| Compound | Space group | Case | Theory | Remark | Average volume per atom [A^3/atom] | observed |
|---|---|---|---|---|---|---|
| Ni2Nb3 | P63/mmc | - | GGA-PBEsol | - | 16.1 | - |
| CaH2 | Fm-3m | -1% biaxial strain in the (001) plane | mBEEF | - | 13.8 | unstrained CaH2 (Pnma): volume = 12.23 Å³/atom (293 K, diffraction) |
| PtSeO4 | Cmcm | at 2.5 GPa | DFT-LDA | - | 11.0 | - |
| AgSbH6 | I4/mmm | - | GGA-PBEsol | - | 12.8 | - |
| Cd7Ir3 | Im-3m | -1% biaxial strain in the (111) plane | CHGNet 0.3.0 (machine-learned potential) | - | 20.8 | - |
| InNbTiC | P-3m1 | - | r2SCAN+SOC | - | 15.4 | - |
| Mo3Ta2 | I4/mmm | - | r2SCAN+SOC | - | 16.4 | - |
| Al3Ni | Pmmm | - | r2SCAN meta-GGA | - | 13.7 | - |
| NbTiSi2As2 | P4mm | - | TM | - | 15.6 | - |
| AlHf7C2N2 | Pmm2 | +3% biaxial strain in the (001) plane | r2SCAN meta-GGA | - | 15.9 | - |
| La2Pt3ZnSn4 | P-4m2 | +3% biaxial strain in the (001) plane | r2SCAN meta-GGA | - | 23.3 | - |
| C18H12N6NiS4 | P-1 | at 1 GPa | SevenNet-l3i5+D3(BJ) (machine-learned potential) | - | 10.9 | C18H12N6NiS4 (P-1) at ambient pressure: volume = 12.44 Å³/atom (100 K, diffraction) |
| scheelite HfGeO4 | - | - | r2SCAN+rVV10 | - | 10.2 | volume = 10.34 Å³/atom (diffraction) |
| Co4PtPdNi2 | Cmmm | at 10 GPa | GGA-PBEsol | - | 11.2 | - |
| Pt2Hf | I4/mmm | - | r2SCAN meta-GGA | - | 17.1 | - |
| PbV4C2As | P-6m2 | - | PET-OMat-S (machine-learned potential) | - | 13.2 | - |
| RhCaH6 | R-3m | - | GGA-PBEsol | - | 8.1 | - |
| BiBaK | P-62m | - | PET-OMat-S (machine-learned potential) | - | 44.1 | - |
| ZrYSbO6 | P312 | - | HSE06 hybrid DFT | - | 13.3 | - |
| γ-Ni3Mo | - | - | HSE06 hybrid DFT | - | 11.4 | volume = 11.90 Å³/atom (diffraction) |
| SbTlF6 | R-3 | - | GGA-PBEsol | doubtful: two programs disagree under PBEsol | 19.9 | - |
| In3AgNi8 | P-6m2 | - | PET-OMat-S (machine-learned potential) | - | 13.8 | - |
| Mo2TiHfSi8 | P2 | - | GGA-PBEsol | - | 14.0 | - |
| Mg3P2 | C2/m | -0.8% biaxial strain in the (001) plane | r2SCAN meta-GGA | - | 19.6 | unstrained Mg3P2 (Pn-3m): volume = 20.75 Å³/atom (diffraction) |